DFT results

According to GW (G0W0@PBEsol), Ga3AlAs4 (space group P-4m2) has a calculated smallest direct gap of 1.500 eV. Measurements on Ga0.75Al0.25As (alloy, F-43m) find a band gap of 1.81 eV (film, 300 K, direct, reflectivity). According to PBE, tetragonal Hf2SrCaO6 (space group P4/mmm, No. 123) has a calculated smallest direct gap of 3.850 eV. According to LDA (VWN), CsCl-type CsI (space group Pm-3m) has a calculated smallest direct gap of 3.423 eV. In the lab, it shows a band gap of 6.1 eV (300 K, Tl-activated scintillator). According to HSEsol, stishovite (silicon dioxide) has a calculated smallest direct gap of 7.150 eV. In experiments on it, the optical gap is 8.75 eV (single crystal, 290 K, optical absorption threshold). At the PBE level, trigonal ordered In0.5Ga0.5P (space group P3m1, No. 156) (+1.6% biaxial strain in the (0001) plane) shows a calculated smallest direct gap of 0.565 eV. Measurements on unstrained In0.5Ga0.5P (alloy, F-43m) find a band gap of 1.85 eV (direct). At the HSE06+D3(BJ) level, rhombohedral AgLaO2 (space group R-3m, No. 166) (at 10 GPa) shows a calculated smallest direct gap of 4.259 eV. At the HSE06@PBE level, trigonal CdGe2Cl6 (space group P-3m1, No. 164) shows a calculated smallest direct gap of 3.740 eV. According to WC, cubic ZnMgSc4S8 (space group F-43m, No. 216) has a calculated smallest direct gap of 0.882 eV. At the GW (G0W0@PBE) level, trigonal Al2InP3 (space group P3m1, No. 156) shows a calculated smallest direct gap of 2.674 eV. According to PBEsol+D3(BJ), low kalsilite (AlKSiO4) (-2% biaxial strain in the (11-20) plane) has a calculated smallest direct gap of 4.666 eV. At the BLYP level, PbSnO3 (space group Pm-3m) (on the lattice of PbTiO3) shows a calculated smallest direct gap of 2.731 eV. Measurements on unstrained PbSnO3 (Fd-3m) find a band gap of 2.8 eV (powder, UV-vis diffuse reflectance). At the PBEsol level, monoclinic BiSbSe3 (space group C2, No. 5) shows a calculated smallest direct gap of 0.613 eV.